Calculated properties

compound & symmetry & system & experiment & method & result \\
\hline
Mg5SSe4 & I-4m2 & - & - & PET-OMAD-S (machine-learned potential) & lowest optical-branch frequency at the BZ center (negative for an imaginary mode) 47.38 cm^-1 \\
monoclinic Pd₃CoGe₂Si₂ & Pm & at 9 gigapascals & - & PBEsol & density of states within about 0.2 eV of the Fermi energy 0.280 states/eV per atom \\
hexagonal NbTaC₂ & P-6m2 & under biaxial strain of +0.8% in the (0001) plane & - & PBE & calculated band-gap energy 0.00 eV \\
Cd4HgTe5 & I-4 & +1% biaxial strain in the (001) plane & - & PBEsol & ε_⊥ (normal to the (001) plane) -1.368 % \\
CrNiSe2 & P-3m1 & at 2.5 GPa & - & PET-OMat-S (machine-learned potential) & mean atomic volume 16.2 Å³/atom \\
rhombohedral Ta₂WV₂C₅ & R-3m & - & - & MACE-MPA-0 (machine-learned potential) & formation energy -0.38 eV per atom \\
3R-MoSe₂ & - & under biaxial strain of -1.5% in the (0001) plane & - & PBE+D3(BJ) & ε_⊥ (normal to the (0001) plane) 0.937 % \\
NbSe2 & - & sheet, +3.6% biaxial strain in its plane & - & GFN1-xTB (tight binding) & density of states within about 0.2 eV of the Fermi energy 1.631 states/eV per atom; energy relative to the unstrained structure 14.87 meV atom⁻¹; average in-plane stress σ_2D (+ tensile, − compressive) 1.977 N/m \\
rhombohedral Ca₃AsPO₈ & R3m & uniaxially strained by +3% along [11-20] & - & PET-OMAD-S (machine-learned potential) & mean atomic volume 12.2 Å³/atom \\
rhombohedral ZnPbSe₂ & R3m & - & - & HSE06@PBE & calculated direct band gap 1.675 eV \\
trigonal LuYO₃ & P3m1 & - & - & r2SCAN & conduction-band effective mass 0.81 m₀ \\
cubic BaCsI₃ & Pm-3m & - & - & PET-OMat-S (machine-learned potential) & lowest optical-branch frequency at the BZ center (negative for an imaginary mode) -27.21 cm^-1 \\
monoclinic HfZrGe₂Si₂ & C2 & uniaxially strained by -2.25% along [001] & - & PW91 & density of states within about 0.2 eV of the Fermi energy 0.308 states/eV per atom \\
monoclinic NiCoFe₄ & Pm & under +4.5% shear between [100] and [010] & - & PBEsol & density of states within about 0.2 eV of the Fermi energy 0.939 states/eV per atom; near-E_F spin polarization -33.63 %; largest local spin magnetic moment μ_spin 2.518 Bohr magnetons; energy relative to the unstrained structure 5.344 meV atom⁻¹; shear stress τ 3.446 GPa \\
YNbO4 & P2/c & -1% biaxial strain in the (010) plane & unstrained YNbO4 (C2/c): band gap 4.4 eV (transmittance) & HSE06@PBE & calculated band-gap energy 5.39 eV \\
monoclinic Al₂Ga₆NP₇ & Pm & under biaxial strain of +0.8% in the (100) plane & - & PBE & distance from P to its farthest first-shell neighbor 2.448 Å; ε_⊥ (normal to the (100) plane) -0.472 % \\